First-principles data

- hexagonal close-packed Zn: DFT-PBEsol ρab (phonon-limited, 300 K) 5.203 uOhm cm, 300 K lattice-scattering resistivity along c 5.815 uOhm cm, λep 0.390, electronic mean free path ℓ at 300 K 18.42 nm; vs observed: resistivity = 5.91 μΩ cm (in the basal plane, 298 K), resistivity = 6.1 μΩ cm (hexagonal, single crystal, along c, 298 K), electron–phonon coupling constant = 0.38 (by McMillan's formula, from Tc and Debye temperature, mu* = 0.1)
- hexagonal PW in P63/mmc: DFT-PBEsol ρab (phonon-limited, 300 K) 23.84 uOhm cm, 300 K lattice-scattering resistivity along c 10.78 uOhm cm, electronic mean free path ℓ at 300 K 6.213 nm; vs observed: PW (orthorhombic MnP-type (B31), Pnma): resistivity = 40 μΩ cm (single crystal, 295 K, four-probe resistivity)